{"compound": "MnCoPtNi intermetallic", "space_group": "No. 47", "method": "DFT-PBE", "remark": "doubtful: it includes the strain energy of another functional's geometry", "E_f [eV/atom]": -0.13}
{"compound": "K4Cl3Br", "space_group": "No. 166", "method": "PET-MAD-S 1.6 (machine-learned potential)", "frequency of the lowest Γ-point optical mode (negative values denote imaginary frequencies) [1/cm]": 53.67}
{"compound": "tin germanide (SnGe)", "space_group": "No. 194", "method": "LAK", "remark": "doubtful", "total energy with respect to the I-4m2 structure [meV/atom]": -2.03}
{"compound": "TaSi7C8", "space_group": "No. 160", "system": "+0.8% uniaxial strain along [0001]", "method": "DFT-PBE", "unit cell dimension a [Å]": 3.124, "c-axis lattice parameter [Å]": 62.78, "density ρ [g/cc]": 4.448, "average distance from each atom to its closest neighbor [Å]": 1.916, "minimum distance from C to its nearest neighbors [Å]": 1.902, "longest C–X distance (X = first-shell neighbor) [Å]": 2.048}
{"compound": "CSi2N4", "space_group": "No. 11", "system": "-1% uniaxial strain along [010]", "method": "DFT (r2SCAN)", "computed lowest direct band-gap energy E_dir [eV]": 2.889}
{"compound": "VTiCN", "space_group": "No. 160", "method": "DFT-PBE", "D(E) averaged from about 0.2 eV below to about 0.2 eV above E_F [states/eV per atom]": 0.430, "average electron speed at the Fermi level [10⁵ m/s]": 4.188}
{"compound": "HfSn2GeO8", "space_group": "No. 47", "method": "DFT (r2SCAN)", "average electron effective mass [m_e]": 0.28}
{"compound": "GeSi3O8", "space_group": "No. 5", "system": "-1.2% biaxial strain in the (001) plane", "method": "DFT (r2SCAN)", "volume per atom [Å^3/atom]": 14.1}
{"compound": "LaYGeI2", "space_group": "No. 160", "system": "+3% biaxial strain in the (0001) plane", "method": "GW (G0W0@PBE)", "computed band gap E_g [eV]": 0.84}
{"compound": "SnGeSeTe", "space_group": "No. 160", "system": "+3% uniaxial strain along [0001]", "method": "DFT-PBE", "computed lowest direct band-gap energy E_dir [eV]": 0.474}
{"compound": "BiSb3Te6", "system": "2D sheet", "method": "DFT-PBEsol", "unit cell dimension a [Å]": 4.250, "cell parameter along the b axis [Å]": 7.375, "average distance from each atom to its closest neighbor [Å]": 3.002, "thickness d from the bottommost to the topmost atom [Å]": 7.402, "minimum distance from Sb to its nearest neighbors [Å]": 2.937, "longest Sb–X distance (X = first-shell neighbor) [Å]": 3.185}
{"compound": "BiSbTe3", "space_group": "No. 10", "system": "+2% uniaxial strain along [010]", "method": "PBE+D3(BJ)", "remark": "doubtful", "energy relative to the unstrained structure [meV/atom]": 2.033}
{"compound": "BiScSTe2", "system": "2D sheet, +3% biaxial strain in its plane", "method": "hybrid DFT (HSE06)", "computed lowest direct band-gap energy E_dir [eV]": 1.378}
{"compound": "NbOTe", "system": "sheet", "method": "DFT-PBE", "D(E) averaged from about 0.2 eV below to about 0.2 eV above E_F [states/eV per atom]": 1.051}
{"compound": "sodium lithium sulfide (NaLiS2)", "space_group": "No. 194", "system": "-1.5% biaxial strain in the (0001) plane", "method": "PET-OMAD-S (machine-learned potential)", "volume per atom [Å^3/atom]": 18.6}
{"compound": "NbC", "space_group": "F-43m", "method": "SevenNet-0 (machine-learned potential)", "G_H [GPa]": 39.26, "E_VRH [GPa]": 110.8, "single-crystal elastic constant C11 [GPa]": 261.1, "single-crystal elastic constant C12 [GPa]": 180.8, "single-crystal elastic constant C44 [GPa]": 38.69, "Hill-averaged Poisson ratio": 0.411, "measured": "NbC (Fm-3m): Young's modulus 580 GPa, Poisson's ratio 0.22 (experiment of Brown et al. 1966); NbC (cubic, Fm-3m): shear modulus 200 GPa (293 K)"}